Computed values

- Cu2 Mg1 Te4 Zr1 [I4̄2m]: r²SCAN theoretical density 5.196 g/cm³, mean NN distance 2.653 Å, a-axis length 6.236 Å, lattice constant c 12.38 Å, mean distance between the zirconium site and the 4 closest atoms 2.769 Å
- La4Sc [R-3m]: r2SCAN+SOC density of states within about 0.2 eV of the Fermi energy 1.498 states/eV per atom
- Sc3HfZr2Ni6 [C2/m], +1% biaxial strain in the (001) plane: optB88-vdW density of states within about 0.4 eV of the Fermi energy 0.888 states/eV per atom
- Mg1 Te4 Zn3 [P4̄3m]: HSE computed band-gap energy 2.3 eV [measured: Mg1 Te4 Zn3 (alloy, F-43m): band gap = 2.4 eV (UV-vis-NIR transmittance)]
- Hf2 Ir1 Nb1 O8 [Cmm2]: r²SCAN (remark: without LO-TO splitting) ω_max(Γ) 798 cm-1
- C2 N3 Ta2 W3 [P3m1]: GGA-PBEsol density of states within about 0.2 eV of the Fermi energy 0.211 states/eV per atom, Voigt–Reuss–Hill shear modulus 248.8 GPa, E_Hill 613.2 GPa, c11 697.2 GPa, c12 206.4 GPa, c13 199.7 GPa
- double perovskite Ba₂ScNbO₆: HSE computed band-gap energy 4.2 eV
- Sc2 Sn1 Te4 [Cmmm]: r²SCAN V/N 30 Å3/atom
- Mg4 S1 Se2 Te1 [R3m]: HSE computed band-gap energy 2.3 eV
- δ-Pd₂Al₃, +2% biaxial strain in the (11-20) plane, other dimensions held: WC density of states within about 0.2 eV of the Fermi energy 0.243 states/eV per atom
- Hg1 Sn2 Te5 Zn2 [Imm2]: r²SCAN theoretical density 7.188 g/cm³, mean NN distance 2.935 Å, a-axis length 4.237 Å, lattice constant b 6.123 Å, lattice constant c 21.49 Å, mean distance between the zinc site and the 6 closest atoms 2.941 Å
- Ge1 Si1 W1 [Cmmm]: PET-OMat-S (machine-learned potential) (remark: without LO-TO splitting) ω_max(Γ) 378 cm-1
- Br1 I1 In2 S2 [Cm]: SCAN+rVV10 computed band-gap energy 1.9 eV
- HfZr3I8 [R3m]: SevenNet-0+D3(BJ) (machine-learned potential) (remark: without LO-TO splitting) ω_max(Γ) 193 cm-1
- Mg1 O3 Si1 [R3c]: r²SCAN lowest optical-branch frequency at the BZ center (negative for an imaginary mode) 288.7 cm-1, mean phonon thermal conductivity κph at a temperature of 300 K 21.26 W m-1 K-1, lattice contribution to the thermal conductivity normal to the c axis at 300 K 21.48 W m-1 K-1, c-axis phonon thermal conductivity κph at T = 300 K 20.83 W m-1 K-1, orientation-averaged phonon thermal conductivity at 300 K for isotopically pure material 21.60 W m-1 K-1 [measured: Mg1 O3 Si1 (enstatite, Pbca): thermal conductivity = 4.34 W/(m K) (293 K), thermal conductivity = 4.5 W/(m K) (298 K, average of literature measurements, mostly 20-35 C)]
- Bi1 Cl3 F1 Rb1 [Cm]: r²SCAN enthalpy of formation -1.8 eV per atom